CoPt in Pmma, orthorhombic
functional: DFT (r2SCAN)
magnetic moment: 1.28 μB per atom
experiment: CoPt (P4/mmm): net moment = 1.2 μB/atom

Be5Se4S in P3m1
functional: r2SCAN+rVV10
magnetic moment: 0.00 μB per atom

CsSm₅Te₈ in C2/m, monoclinic
functional: r2SCAN+rVV10
density: 5.84 g/cm³
energy above competing phases: 27 meV/atom

ScCoB₂ in Pnma, orthorhombic, spin-orbit: if heavy
functional: DFT (r2SCAN)
resistivity at 300 K of a square wire 8 nm wide in r2SCAN, with any correction for spin-orbit coupling: 67.3 μΩ cm